Simulation summary

GaAl2N3 (C2/m) was studied in HSE06, where its theoretical smallest direct gap equals 4.953 eV. In experiments on GaAl2N3 (alloy, P63mc), the band gap is 4.87 eV (film, optical transmittance and reflectance). Within WC, Cd substituting for Ag in PtAg2Cu3 (Pmmm) (1 in 12) is found to have a density of states within about 0.4 eV of the Fermi level of 0.338 states/eV per atom. Within HSE06, the (100) surface plane of orthorhombic Ga₃AlBAs₅ (Imm2) (film thickness 3.8 Å) is found to have a theoretical band gap of 1.98 eV. rhombohedral ScInO (R3̄m) was studied in r²SCAN+D3(BJ), where its formation energy equals -2.26 eV per atom. Within r2SCAN, the (100) surface of FrAuI2Cl (I4/mmm) (4.1 Å film) is found to have a surface energy of 0.15 J/m². Within TM, Pt (P63/mmc) is found to have a density of states within about 0.4 eV of the Fermi level of 1.541 states/eV per atom. Within LDA, rutile MgF₂ (P4₂/mnm) is found to have a theoretical band gap of 6.72 eV. In experiments on MgF2 (P42/mnm), the band gap is 12.0 eV. A neutral Se interstitial in CdZnSe2 (I-42d) (32-atom cell, from the pure elements) was studied in PBEsol, where its formation energy equals 1.77 eV.